Calculated properties

| Formula | Space group | Case | Functional | Electron affinity (EA) [eV] | experimental value |
|---|---|---|---|---|---|
| Bi3SbSe3Te3 | - | two-dimensional structure | DFT (PBE) | 4.8 | - |
| SnS2 | Fd-3m | (001) surface, 10.6 Å film | BLYP+D3(BJ) | 4.9 | SnS2 (2H polytype, hexagonal layered, P-3m1): electron affinity = 4.16 eV (single crystal, (001) face, 300 K, IPES and XPS secondary electron cut-off) |
| PbWS4 | I41/a | (001) surface, 15.5 Å film | PBEsol0 | 4.9 | - |
| GeO | P4/nmm | sheet, 2 layers | DFT-LDA | 4.0 | - |